DFT results

iron cobalt boride (FeCoB2) [P21/m] by DFT-PBEsol -> lattice constant a 3.930 Å, lattice constant b 3.005 Å, lattice constant c 5.206 Å, density 7.369 g/cm³, mean distance to the nearest neighbour 1.952 Å, β of the conventional cell 90.70 °
Sr3FeV2O9 [P-3m1] by PBE+U -> lattice constant a 5.528 Å, lattice constant c 6.783 Å
MnP-type PtSi, at a pressure of 6 GPa by DFT-PBEsol -> lattice constant a 5.530 Å, lattice constant b 3.570 Å, lattice constant c 5.865 Å, density 12.80 g/cm³, mean distance to the nearest neighbour 2.412 Å, shortest distance from Si to its first shell of neighbours 2.412 Å [experiment: PtSi (MnP type, Pnma) at ambient pressure: density = 12.394 g/cm³ (X-ray density); PtSi (Pnma): a = 5.577, b = 3.587, c = 5.916 Å (diffraction, on the paper's own axes)]
intermetallic IrCo [R-3m], biaxial ε∥ = -2.25%, (0001) plane by DFT-PBE (remark: not the ground state) -> lattice constant a 2.604 Å, lattice constant c 12.76 Å, density 16.71 g/cm³, mean distance to the nearest neighbour 2.604 Å, shortest distance from Co to its first shell of neighbours 2.604 Å, longest distance from Co to its first shell of neighbours 2.604 Å
GeBiSb3Te7 [P3m1], +2% biaxial strain in the (0001) plane by rev-vdW-DF2 -> lattice constant a 4.411 Å, lattice constant c 23.23 Å, density 6.534 g/cm³, mean distance to the nearest neighbour 3.065 Å, shortest distance from Te to its first shell of neighbours 3.030 Å, longest distance from Te to its first shell of neighbours 3.279 Å
tungsten titanium vanadium oxide (WTi2VO8) [Pmmm], uniaxial strain ∥ [100]: -1% by DFT-PBE -> lattice constant a 2.895 Å, lattice constant b 6.617 Å, lattice constant c 6.748 Å, density 5.890 g/cm³, mean distance to the nearest neighbour 1.965 Å, shortest distance from O to its first shell of neighbours 1.946 Å
cobalt nickel oxide (CoNiO2) [R-3m], biaxial ε∥ = -2.4%, (0001) plane by DFT-PBE -> lattice constant a 2.842 Å, lattice constant c 15.55 Å, density 6.852 g/cm³, mean distance to the nearest neighbour 2.083 Å, shortest distance from Co to its first shell of neighbours 2.107 Å, longest distance from Co to its first shell of neighbours 2.107 Å
NaLiBa2As2 [P-62m] by DFT-PBE -> lattice constant a 8.037 Å, lattice constant c 9.483 Å, density 4.268 g/cm³, mean distance to the nearest neighbour 3.116 Å, shortest distance from Na to its first shell of neighbours 3.108 Å, longest distance from Na to its first shell of neighbours 3.790 Å
cesium sodium iron fluoride (Cs2NaFe3F12) [C2/m] by PBE+U -> lattice constant a 13.13 Å, lattice constant b 7.587 Å, lattice constant c 7.608 Å, β of the conventional cell 125.1 °
RbLaS2 [R-3m], +1% biaxial strain in the (0001) plane by DFT-PBE -> lattice constant a 4.368 Å, lattice constant c 22.88 Å, density 3.802 g/cm³, mean distance to the nearest neighbour 3.055 Å, shortest distance from La to its first shell of neighbours 2.932 Å, longest distance from La to its first shell of neighbours 2.932 Å [experiment: unstrained RbLaS2 (R-3m): a = 4.296 Å (X-ray diffraction)]
HfZr2CN2 [C2/m], biaxial ε∥ = +1%, (001) plane by DFT-PBEsol -> lattice constant a 16.96 Å, lattice constant b 3.268 Å, lattice constant c 5.581 Å, density 9.148 g/cm³, mean distance to the nearest neighbour 2.274 Å, shortest distance from Hf to its first shell of neighbours 2.252 Å
rubidium manganese fluoride (Rb3Mn2F9) [P63/mmc] by PBE+U -> lattice constant a 6.136 Å, lattice constant c 15.15 Å
SnPtS2Te2 [P2/m], biaxial ε∥ = -0.75%, (001) plane by DFT-PBEsol (remark: doubtful) -> lattice constant a 5.572 Å
VOCl [Pmmn] by r²SCAN+D3(BJ) -> lattice constant a 3.321 Å, lattice constant b 3.750 Å, lattice constant c 7.856 Å, density 3.477 g/cm³, mean distance to the nearest neighbour 2.097 Å, shortest distance from Cl to its first shell of neighbours 2.367 Å [experiment: a = 3.77, b = 3.297, c = 7.907 Å (orthorhombic Pmmn, paramagnetic, 150 K, neutron powder diffraction, on the paper's own axes), density = 3.45 g/cm³ (TiOCl type, single crystal, calculated from lattice constants, X-ray)]
In4TeSe2S [Fmm2], biaxial ε∥ = -2%, (001) plane by DFT (r2SCAN) -> lattice constant a 6.701 Å, lattice constant b 11.43 Å, lattice constant c 11.88 Å, density 5.671 g/cm³, mean distance to the nearest neighbour 2.776 Å, shortest distance from In to its first shell of neighbours 2.491 Å
Cs2LiBiBr6 [Fm-3m], +1% uniaxial strain along [111] by DFT-PBEsol -> lattice constant a 11.07 Å, density 4.705 g/cm³, mean distance to the nearest neighbour 2.954 Å, shortest distance from Cs to its first shell of neighbours 3.898 Å, longest distance from Cs to its first shell of neighbours 3.935 Å, mean transverse strain -0.280 %
Ge2As2Te5 [P-3m1], biaxial ε∥ = -3%, (0001) plane by rev-vdW-DF2 -> lattice constant a 4.029 Å, lattice constant c 17.22 Å, density 6.401 g/cm³, mean distance to the nearest neighbour 2.881 Å, shortest distance from As to its first shell of neighbours 2.826 Å, longest distance from As to its first shell of neighbours 3.006 Å [experiment: unstrained Ge2As2Te5 (trigonal, P-3m1): a = 4.084, c = 17.01 Å, density = 6.3 g/cm³ (X-ray density)]
ordered ZnS0.5Se0.5 [R3m] by DFT-PBEsol -> lattice constant a 3.887 Å, lattice constant c 19.06 Å, density 4.828 g/cm³, mean distance to the nearest neighbour 2.350 Å, shortest distance from S to its first shell of neighbours 2.317 Å, longest distance from S to its first shell of neighbours 2.355 Å
Ge5SiC2 [R3m] by DFT-PBEsol -> lattice constant a 3.582 Å, lattice constant c 35.92 Å, density 5.183 g/cm³, mean distance to the nearest neighbour 2.121 Å, shortest distance from C to its first shell of neighbours 1.982 Å, longest distance from C to its first shell of neighbours 2.150 Å
CeB3C3 [R3m], +1.5% biaxial strain in the (0001) plane by DFT-PBEsol -> lattice constant a 6.114 Å, lattice constant c 6.188 Å, density 5.187 g/cm³, mean distance to the nearest neighbour 1.674 Å, shortest distance from B to its first shell of neighbours 1.525 Å, longest distance from B to its first shell of neighbours 1.597 Å
platinum nickel silicide (Pt4NiSi5) [P3m1] by DFT-PBE -> lattice constant a 3.785 Å, lattice constant c 12.91 Å, density 10.16 g/cm³, mean distance to the nearest neighbour 2.403 Å
Cd7S4Se3 [R3m] by DFT (r2SCAN) -> lattice constant a 4.235 Å, lattice constant c 72.72 Å, density 5.081 g/cm³, mean distance to the nearest neighbour 2.575 Å
intermetallic KCo2Hg9 [P6/mmm] by DFT-PBE -> lattice constant a 9.090 Å, lattice constant c 4.222 Å, density 10.79 g/cm³, mean distance to the nearest neighbour 2.874 Å, shortest distance from Co to its first shell of neighbours 2.624 Å, longest distance from Co to its first shell of neighbours 2.917 Å
Mn2Ge2Se3Te [Pm], uniaxial strain ∥ [100]: -2.4% by rev-vdW-DF2 -> lattice constant a 3.892 Å, lattice constant b 3.990 Å, lattice constant c 11.29 Å, density 5.869 g/cm³, mean distance to the nearest neighbour 2.683 Å, shortest distance from Se to its first shell of neighbours 2.632 Å